Simulation summary

GdSb2O4I in P21/c by r²SCAN (remark: the magnetic order is undecided) => maximum local magnetic moment 6.86 μ_B, magnetization 0.00 T, ferromagnetic stabilization energy relative to the lowest competing magnetic order -1 meV per magnetic atom
Ni3Ga in P63/mmc by r²SCAN => average energy of a set of vacancies 1.47 eV
ScFe2SiC in Cmcm, (110) surface plane by r²SCAN => E_vac − E_F 3.23 eV
La9Al3N2 in P-3m1 by r²SCAN (remark: the magnetic order is undecided) => net magnetization 0.10 Bohr magnetons per atom
HfN in P63/mmc by r²SCAN => volume 11.8 Å³ per atom [measured: HfN (Fm-3m): volume 11.53 Å³/atom (diffraction)]
Nb2Be3Si in Fmmm, H in an interstitial position by r²SCAN => binding energy for single-H insertion 0.13 eV, volume occupied by a single inserted H atom 1.0 Å^3, change in total magnetization of the cell upon insertion of one H atom 0.00 μ_B
paraelectric LaGeBO5 by r²SCAN => heat of formation -2.76 eV per atom
Ti2Co11 in R-3m by r²SCAN => volume 11.7 Å³ per atom
Pd3Cu in I4/mmm, (213) surface plane by r²SCAN => specific surface energy 1.73 J/m2
MnPt4Zn3 in P4/mmm, elements: metals by r²SCAN => minimum swap energy ΔE_swap over pairs of unlike atoms -0.03 eV
WSe2 in P63/mmc, Os dopant on a W site by the study of a defect in HSE06 (with r2SCAN+rVV10's lattice and size correction) => HSE06 donor ionization energy 0.97 eV, ionisation energy of the defect's deepest level with respect to the nearer band edge (HSE06) 0.55 eV
Y2Ta3Ge4 in P21/c, (100) surface plane by r²SCAN (remark: on (100), with the saddle 0.73 eV below the gas) => r2SCAN H2O(g) dissociative chemisorption barrier 0.00 eV
Be35PdSe36 in Cm by r²SCAN => volumetric mass density 4.17 g/cm³, decomposition energy ΔE_d (compound minus competing phases) 107 meV atom⁻¹, E_coh 3.98 eV per atom
HgCd2Se2S in Imm2, gap: HSE06, wavelength: 589, thickness: 500 by r2SCAN with spin-orbit coupling, by independent particles and with the shift to HSE06's gap, at long wavelengths => index of refraction n(λ → ∞) at the independent-particle level with spin-orbit effects 2.64, static birefringence Δn (IPA, with SOC) 0.005
Gd3YTa12O36 in Cm by HSE => calculated band gap including spin-orbit coupling 4.85 eV
Mg5Se4S in Immm, (105) surface plane by r²SCAN => specific surface energy 0.40 J/m2
Lu16V15SbO64 in I-4m2 by r²SCAN => net magnetization 0.00 Bohr magnetons per atom
Pd12Au6Sn in R-3, (0001) surface plane by RPBE => H adsorption energy (RPBE) -0.57 eV, *OH adsorption energy ΔE from RPBE 0.96 eV, difference in adsorption energy (H minus OH) calculated with the RPBE functional -1.52 eV
Zn8O2(AsO3)(BO3)2(OH)3 in C2 by r2SCANh => calculated band gap 1.60 eV
Sr3Au3Al2 in Cmcm by r²SCAN => heat of formation -0.69 eV per atom
GeNb2O6 in C2/c by HSE => calculated direct band gap 2.95 eV, calculated band gap including spin-orbit coupling 2.88 eV, volumetric mass density 5.18 g/cm³, decomposition energy ΔE_d (compound minus competing phases) 38 meV atom⁻¹
Ho2NiSi3 in Fmmm by r²SCAN => volume 18.1 Å³ per atom
AlSn16(BF4)7F28 in Cm by r2SCAN+rVV10 => net magnetization 0.00 Bohr magnetons per atom
WNi3 in Pmmn, (100) surface, no spin by r²SCAN => specific surface energy 2.64 J/m2
Ga4SnSb2Te in I-42m by a fit to the RPA's screening (on r2SCAN's bands) => screening parameter 1.13 Å⁻¹
LaBiOSe2 in P4/nmm, (001) surface plane by r2SCAN+rVV10 => electron affinity (semilocal DFT) 4.73 eV, ionisation energy I at the semilocal level 5.61 eV
Zn7PdHf8F48 in R-3 by PBE0 => heat of formation -3.38 eV per atom
BaSc2O4 in C2/c by r²SCAN => net magnetization 0.00 Bohr magnetons per atom
Pb2WO5 in C2/m by r²SCAN => calculated direct band gap 3.59 eV [measured: Pb2WO5 (C2/c): band gap 3.4 eV (powder, UV/Vis reflectance edge)]
Zr4Ti3 in P63/m, (12-30) surface by r²SCAN => E_vac − E_F 3.72 eV
Ba2B10O17 in P-1 by r²SCAN => net magnetization 0.00 Bohr magnetons per atom
Cu3Ni4MnV16O48 in C2 by HSE => calculated band gap 2.53 eV